Simulation summary

crystal & space group & case & theory & computed E$_{gap}$ [eV] & experiment \\
\hline
AmCmO$_3$ & P3m1 & - & DFT-r2SCAN & 0.57 & - \\
LiZnSb & F-43m & - & DFT-HSE06 & 1.17 & - \\
NaLi$_2$AlF$_6$ & R3 & - & DD-r2SCANH & 14.65 & - \\
AgFeCl$_3$ & C222$_1$ & - & DFT-HSE06 & 3.50 & - \\
Rb$_4$OBr$_2$ & I4/mmm & - & DD-r2SCANH with spin-orbit coupling & 3.56 & - \\
BaAgP & P$\bar{6}$m2 & - & DFT-HSE06 & 0.70 & - \\
KSb & P2$_1$/c & - & DFT-HSE06 & 1.19 & band gap 0.9 eV \\
zincblende MgSe & - & start: r²SCAN & GW (G0W0@r2SCAN) & 4.65 & band gap 4.05 eV (zinc blende, 300 K) \\
ordered Cs$_{0.75}$Li$_{0.25}$Ge & Cmcm & - & DFT-HSE06 & 1.41 & - \\
Cr$_2$O$_3$F & P2$_1$ & - & r2SCAN+U & 0.00 & - \\
Cs$_4$PtI$_2$ & Fd$\bar{3}$m & - & DFT-PBE & 1.76 & - \\
CuPt-ordered InAs$_{0.5}$P$_{0.5}$ & R3m & - & r2SCAN+rVV10 & 0.52 & - \\
RbIF$_4$ & I4/mcm & - & DFT-HSE06 & 4.55 & - \\
Li2MgSn & F-43m & - & DFT-HSE06 & 0.09 & - \\
RbPaSe$_3$ & Pm$\bar{3}$m & - & DFT-HSE06 & 1.60 & - \\
CsMnSbSe$_3$ & Cmc2$_1$ & - & DFT-HSE06 & 1.21 & - \\
BaMg$_4$GeSb$_2$ & R$\bar{3}$m & - & HSEsol & 0.80 & - \\
ScTiCu$_2$ & P4/mmm & - & DFT-PBE & 0.00 & - \\
CsHg2AlF6 & Imma & - & DFT-r2SCAN & 2.44 & - \\
Ca$_2$LaGe$_2$Si$_2$ & P$\bar{4}$m2 & - & DFT-r2SCAN & 0.00 & - \\
Sr4Bi2O & I4mm & - & DD-r2SCANH with spin-orbit coupling & 1.22 & - \\
VF$_2$ & I4$_1$/amd & - & DFT-r2SCAN & 2.40 & - \\
CsAgTe & Cmcm & - & DD-r2SCANH with spin-orbit coupling & 3.24 & - \\
Tl$_2$HgTe$_2$ & P2$_1$/c & - & DFT-HSE06 & 0.68 & - \\
Li$_2$Cr$_2$O$_7$ & P$\bar{3}$1m & - & DFT-r2SCAN & 2.56 & - \\
AgTiO$_2$F & Pnma & - & DFT-r2SCAN & 1.46 & - \\
SrAl2O4 & P21 & - & DFT-r2SCAN & 4.92 & optical gap 6.5 eV (onset of fundamental absorption in VUV spectra) \\
ordered Mg$_{0.75}$Cd$_{0.25}$S & P$\bar{4}$3m & - & DD-r2SCANH with spin-orbit coupling & 4.81 & - \\
KCeAuS$_3$ & Cmcm & - & DFT-HSE06 & 1.79 & - \\
Fe$_3$VO$_6$ & Pna2$_1$ & - & DFT-HSE06 & 1.86 & - \\
Sr$_2$CaSnSe$_4$ & P4/mmm & - & DFT-r2SCAN & 0.58 & - \\
Pb$_2$YF$_7$ & C2/c & - & r2SCANh & 5.78 & - \\